triclinic Al4Ga4Ge3O20Si in P1 was studied in MACE-MPA-0 (machine-learned potential), where its formation energy equals -2.4 eV per atom.
Ba2H3NO6 in P-62m was studied in PBEsol, where its mean electronic relative permittivity equals 2.979, its long-wavelength refractive index (mean over directions) equals 1.726 and its birefringence (extraordinary less ordinary index) equals -0.052. When it is measured, the size of the birefringence is 0.08 (at 589.6 nm, retardation in a polarizing microscope).
TaSiC2 in R3m was studied in PET-MAD-S 1.6 (machine-learned potential), where its shear modulus (Hill average) equals 107.2 GPa, its Young's modulus (Hill average) equals 274.2 GPa, its elastic constant C11 equals 370.8 GPa, its elastic constant C12 equals 91.28 GPa, its elastic constant C13 equals 134.1 GPa and its elastic constant C33 equals 413.0 GPa.
Within PBEsol, the neutral point defect V(Se) in rhombohedral Hg2SeTe in R3m (28 atoms per supercell) is found to have a mean outward shift of the defect site's first shell of neighbours of -0.144 Å and a largest shift of a host atom of 2.368 Å.
monoclinic GaInO3(001) surface (11.8 Å thick film) was studied in r2SCAN, where its surface energy equals 1.6 J/m².
Within PBE, trigonal Cd2MgTe3(11-20) surface in P3m1 (4.6 Å thick film) is found to have an ionization potential of 5.6 eV.
trigonal Cu3PdZn2 in P-3m1 was studied in PBEsol, where its transverse speed of sound in a polycrystal equals 1.869 km/s and its elastic Debye temperature equals 270.5 K.
A neutral Ga vacancy (7-fold site) in Ru3Ga4 in P-1 (35-atom cell, Ga-rich) was studied in PBE (remark: doubtful: it includes the strain energy of another functional's geometry), where its formation energy equals 1.9 eV.